{"formula": "ClScTe", "sg": "Pmmn, #59", "xc": "HSE06+D3", "lattice parameter a [Å]": 3.883, "length of lattice vector b [Å]": 5.804, "unit-cell edge length c [Å]": 7.748, "D_calc [g/cm3]": 3.956, "mean NN distance [Å]": 2.645, "avg. distance from Te to its 4 NNs [Å]": 2.907}
{"formula": "C₂NbSc", "sg": "P6₃/mmc, #194", "xc": "DFT-r2SCAN", "lattice parameter a [Å]": 3.230, "unit-cell edge length c [Å]": 10.43}
{"formula": "S₇SeSn₃Zr", "sg": "P1, #1", "case": "point defect As_{S} (site 3 of 7), 1/14 substitution", "xc": "r2SCAN+D3(BJ)", "lattice parameter a [Å]": 3.705, "length of lattice vector b [Å]": 6.420, "unit-cell edge length c [Å]": 12.32, "average nearest-neighbor distance at the 3-coordinate dopant site [Å]": 2.739, "relative change in mean atomic volume [%]": -0.217}
{"formula": "C₂KRb", "sg": "Pnma, #62", "xc": "DFT-HSE06", "lattice parameter a [Å]": 7.901, "length of lattice vector b [Å]": 5.756, "unit-cell edge length c [Å]": 9.022, "D_calc [g/cm3]": 2.405, "mean NN distance [Å]": 2.168, "smallest interatomic separation [Å]": 1.256, "experiment": "a = 8.086, b = 5.218, c = 9.584 Å (298 K, laboratory powder X-ray diffraction, on the paper's own axes)"}
{"formula": "Lu2Au2In", "sg": "P4/mbm", "xc": "DFT-r2SCAN", "lattice parameter a [Å]": 7.758, "unit-cell edge length c [Å]": 3.680, "D_calc [g/cm3]": 12.88, "mean NN distance [Å]": 2.903, "smallest interatomic separation [Å]": 2.858}
{"formula": "Pd5Zn", "sg": "P-62m", "xc": "DFT-r2SCAN", "lattice parameter a [Å]": 4.756, "unit-cell edge length c [Å]": 4.504, "D_calc [g/cm3]": 11.25, "mean NN distance [Å]": 2.728, "smallest interatomic separation [Å]": 2.711}
{"formula": "Cd₂GeP₄Si", "sg": "I4̄, #82", "case": "point defect Bi_{Cd} (site 2 of 2), 1/10 substitution", "xc": "DFT-r2SCAN", "lattice parameter a [Å]": 5.814, "unit-cell edge length c [Å]": 10.48, "average nearest-neighbor distance at the 4-coordinate dopant site [Å]": 2.770, "relative change in mean atomic volume [%]": 1.380}
{"formula": "BaNb2O6", "sg": "C2/m", "xc": "DFT-HSE06", "lattice parameter a [Å]": 9.954, "length of lattice vector b [Å]": 3.901, "unit-cell edge length c [Å]": 7.846, "D_calc [g/cm3]": 4.944, "mean NN distance [Å]": 1.950, "angle β between the conventional lattice vectors a and c [degrees]": 112.5, "experiment": "BaNb2O6 (phase not stated): density = 5.44 g/cm³"}